Calculated properties

- SrCo₄P₃ in #123, at the lattice parameters of SrRh₄P₃: rSCAN computed band gap 0.00 eV
- double perovskite Cs₂NaInCl₆: mTASK computed band gap 5.31 eV [experiment: optical gap 4.9 eV (powder, UV-vis absorption)]
- PbHfS₃ in #221: LMBJ computed band gap 1.42 eV
- ScIr₂Cd in #225, at the lattice parameters of ScIr₂In: HSE computed band gap 0.00 eV
- brannerite-type ZnV₂O₆, under uniaxial strain of -1% in the [001] direction: mTASK computed band gap 2.80 eV [experiment: unstrained ZnV2O6 (C2/m): band gap 2.09 eV (powder, diffuse reflectance)]
- HfRh in #123, at the lattice parameters of TaRh: HSE computed band gap 0.00 eV [experiment: unstrained HfRh (phase not stated): band gap 0 eV (a metal, no gap)]
- Zr₄Pd₅In in #123, uniaxial [110] strain of +2%, laterally clamped: r²SCAN computed band gap 0.00 eV
- CdBe4S2Se3 in Imm2: GGA-PBEsol computed band gap 2.12 eV
- Mo₂RuNiSi₂ in #160: GGA-PBEsol computed band gap 0.00 eV
- RbTiBr₃ in #194, biaxially strained by -1.6% in the (112̄0) plane: LDA computed band gap 0.00 eV
- InAl₄Sb₂As₃ in #119: HSE computed band gap 1.36 eV
- As2Se5 in C2/m, on the lattice of As2Te5: HSE06+D3(BJ) computed band gap 0.00 eV
- SrMgZn₂In₂ in #164: r²SCAN computed band gap 0.00 eV
- KTaO₃ in #221: DD-PBE0 computed band gap 3.65 eV [experiment: band gap 3.5 eV (perovskite)]
- Nb₃MoN₃ in #71: WC computed band gap 0.00 eV
- TiCu₂Zn in #123, at the lattice parameters of MnCu₂Zn: HSE computed band gap 0.00 eV